compound  symmetry  case  theory  result  observed
(201) Al3Ti2 surface  C2/m  -  DFT-PBEsol  surface formation energy 1.7 J/m2  -
MnAl7Nb8O31F  Pm  -  r2SCAN0  cell volume per atom 12 A^3/atom  -
C32Nb31  Pm-3m  -  DFT-PBEsol  B_0 312 GPa  -
Ba7F8S3  R-3m  -  r2SCAN+rVV10  cell volume per atom 24 A^3/atom  -
Co2PdPt2  Cmmm  -  DFT-r2SCAN  maximum on-site magnetic moment 2.24 Bohr magnetons; μ_0M_s 0.89 T; spin polarization ratio at the Fermi energy (absolute value) 57 %; energy of the lowest non-ferromagnetic order relative to the ferromagnetic state 11 meV per magnetic atom  -
rock-salt SrO  Fm-3m  neutral Sr vacancy  r2SCAN with the RPA's correction  V_Sr formation energy (RPA-corrected) 8.33 eV  -
ZnBe2S3  Cmc21  -  r2SCAN, averaged at 300 K, over all directions  direction-averaged hole mass 0.99 m_e  -
FeGaMn4  C2/m  -  DFT-r2SCAN  net magnetization 0.0 μB/atom  -
As3Cd4Cs  P4/mmm  -  r2SCAN+rVV10  cell volume per atom 27 A^3/atom  volume 27.29 Å³/atom (200 K, diffraction)
VBO4  I-4  neutral O vacancy  DFT-r2SCAN  M_tot(with vacancy) − M_tot(pristine) 2 Bohr magnetons  -
UReB4  Cmmm  -  DFT-r2SCAN  net magnetization 0.0 μB/atom  -
titanium disilicide (TiSi2)  Immm  -  DFT-r2SCAN  ρ_calc 4.13 g cm⁻³; ΔE vs. competing phases 202 meV per atom; crystal binding energy relative to isolated atoms 5.01 eV/atom; total density of states (TDOS) at E_F 0.41 per eV per atom  TiSi2 (Fddd): density 4.13 g/cm³ (pycnometry)